Simulation summary

[r2SCAN] HfTiN2 (P63/mmc): volume = 10.5 Å³ per atom
[revTPSS] orthorhombic Ge2PtRh (No. 31): volume = 15.4 Å³ per atom
[HSEsol] rhombohedral cadmium cyanamide (CdCN2) (No. 166): volume = 12.9 Å³ per atom [experiment: volume 13.10 Å³/atom (diffraction)]
[rev-vdW-DF2] monoclinic BaH2S4 (No. 4): volume = 20.6 Å³ per atom
[r2SCAN] rhombohedral Ca2Co17 (No. 166): volume = 12.7 Å³ per atom
[r²SCAN+rVV10] rhombohedral In7Te10 (No. 155): volume = 36.3 Å³ per atom [experiment: volume 35.52 Å³/atom (diffraction)]
[r2SCAN] trigonal GeSSe4W2 (No. 156): volume = 22.5 Å³ per atom
[PBEsol] BaAgB3O6 (C2221): volume = 12.8 Å³ per atom
[r2SCAN] Zr2Co3Si (R-3m): volume = 13.6 Å³ per atom
[HSEsol] cubic BeTe4Zn3 (No. 215): volume = 26.4 Å³ per atom
[r2SCAN] orthorhombic Ga7Na3Pt4 (No. 71): volume = 18.1 Å³ per atom
[r2SCAN] rhombohedral AlInO3 (No. 148): volume = 10.5 Å³ per atom
[r2SCAN] monoclinic Ba3S8V2 (No. 15): volume = 26.4 Å³ per atom
[r2SCAN] monoclinic BBe2N4P (No. 7): volume = 7.2 Å³ per atom
[r²SCAN+U] KNiPO4 (Pna21): volume = 14.0 Å³ per atom [experiment: volume 14.12 Å³/atom (diffraction)]
[MS2] tetragonal Ge3Nb5: volume = 16.4 Å³ per atom
[r2SCAN] hexagonal Ni3Th7 (No. 186): volume = 25.9 Å³ per atom [experiment: volume 26.23 Å³/atom (diffraction)]
[r2SCAN] tetragonal Al3W (No. 139): volume = 14.9 Å³ per atom
[r2SCAN] tetragonal Co3Ga4La (No. 123): volume = 16.4 Å³ per atom
[r2SCAN] monoclinic BiBr2ClSSe3W2 (No. 5): volume = 26.9 Å³ per atom
[r2SCAN] monoclinic Ge2MoSi2Tc (No. 14): volume = 14.6 Å³ per atom
[r2SCAN] orthorhombic B2CrNb3SiW (No. 42): volume = 12.9 Å³ per atom
[r2SCAN] hexagonal MoSb2Sc3Y3 (No. 189): volume = 25.3 Å³ per atom
[r2SCAN] Hf5Ge2N4 (R-3m): volume = 13.6 Å³ per atom
[r²SCAN+rVV10] Li2Ca(CO3)2·2H2O (P21/c): volume = 9.2 Å³ per atom
[HSEsol] triclinic Be16Bi2Mg7Te23 (No. 1): volume = 25.6 Å³ per atom
[r2SCAN] VFe3B4 (Pmmn): volume = 8.3 Å³ per atom
[HSEsol] monoclinic Ca2NbO6Rb3 (No. 12): volume = 15.5 Å³ per atom
[r²SCAN+rVV10] tetragonal Mo4PbTc2W7 (No. 129): volume = 16.4 Å³ per atom
[r²SCAN+rVV10] monoclinic BaLa7Sb6 (No. 4): volume = 33.3 Å³ per atom
[r2SCAN] Ca3In4Ga2As6 (C2/m): volume = 25.6 Å³ per atom
[r²SCAN+rVV10] monoclinic Bi2OY2 (No. 12): volume = 25.5 Å³ per atom